compound	space group	case	method	remark	result	measured
nickel silicide (NiSi)	Pmmn	(100)-oriented surface, slab thickness = 13.3 Å	DFT (r2SCAN)	-	density of states N(E) averaged over approximately EF ± 0.2 eV 0.296 states/eV per atom	-
chalcopyrite CuInSe2	I-42d	(110) surface, 4.1 Å film	DFT (LDA)	-	IP 5.6 eV	CuInSe2 (I-42d): ionisation energy = 5.65 eV (single crystal, (011) face, photoelectron spectroscopy)
PbSnS2	Amm2	(010) surface, 6.2 Å film	DFT (r2SCAN)	-	conduction band minimum below the vacuum level 3.9 eV	-
ZrVP	Pnma	(001) surface, 7.8 Å film	DFT-PBEsol	-	mean nearest-neighbour distance 2.476 Å; vertical distance between the film's topmost and bottommost nuclei 6.379 Å; closest atom–atom distance 2.392 Å	-
diamond cubic Si(111) surface	Fd3̄m	hydrogen-terminated film, 9.4 Å thick	DFT-PBE	-	IP 4.8 eV	-
indium aluminum phosphide (In₃AlP₄)	P3m1	(112̄0)-oriented surface, slab thickness = 8.1 Å	PBEsol+D3	-	conduction band minimum below the vacuum level 3.6 eV	-
Cd₂HgS₂Se(112̄0) surface	P3m1	slab thickness = 4.2 Å	hybrid DFT (HSE06)	-	IP 6.3 eV	-
TiMoPt2Ni2	Cm	(010) surface, 6.8 Å film	DFT (LDA)	-	electron work function 4.4 eV	-
PtSSe	P3̄m1	neutral native S interstitial (Sᵢ), 24-atom host supercell	PBE+D3(BJ)	-	density of states N(E) averaged over approximately EF ± 0.4 eV 0.180 states/eV per atom	-
SbAs(112̄0) surface	R3m	slab thickness = 18.3 Å	PBEsol+D3(BJ)	-	density of states N(E) averaged over approximately EF ± 0.2 eV 0.220 states/eV per atom	-
Na₃AgIn₂ intermetallic	Fd3̄m	-	DFT-PBEsol	-	enthalpy of formation -0.1 eV atom⁻¹	-
magnesium zinc cadmium oxide (Mg₂ZnCd₅O₈)	Pm	-	DFT (r2SCAN)	-	average volume per atom 15 Å3/atom	-
molybdenum arsenide (MoAs)	P6₃/mmc	-	MACE-MPA-0 (machine-learned potential)	-	average volume per atom 16 Å3/atom	-
Sr4As2O	I4/mmm	(100) surface, 7.3 Å film	DFT (r2SCAN)	-	theoretical bandgap energy 0.0 eV	-
chromium tungsten boride (CrWB₂)	Amm2	(010)-oriented surface, slab thickness = 7.6 Å	DFT-PBE	doubtful	specific surface energy 3.9 J/m^2	-
NiAl₄ intermetallic	I4/m	(001)-oriented surface, slab thickness = 3.9 Å	revPBE	doubtful: it includes the strain energy of another functional's geometry	specific surface energy 0.9 J/m^2	-